A sheet of SnTeS4 (space group Pmn21) (4 layers) was studied in r²SCAN+D3(BJ), where its average nearest-neighbor distance ⟨d_NN⟩ equals 2.594 Å.
the (100) PdAu₂Al₆ surface (space group Immm) (film 4.2 angstroms in thickness) was studied in SG4 (remark: doubtful: it includes the strain energy of another functional's geometry), where its specific surface energy equals 1.38 J m⁻².
Within HSE06, Au2O3 (space group Fdd2) is found to have a D_calc of 11.03 g cm⁻³, an average nearest-neighbor distance ⟨d_NN⟩ of 1.966 Å, an a-axis lattice constant of 10.51 Å, a length of lattice vector b of 12.82 Å, a c of 3.953 Å and an average nearest-neighbor distance around Au (CN = 4) of 2.008 Å. As measured, it has a density of 11.33 g/cm³ and a = 10.52, b = 12.827, c = 3.838 Å (diffraction, on the paper's own axes).
InGa₃AlP₅ (space group Imm2) was studied in r2SCAN, where its compression modulus equals 84 GPa.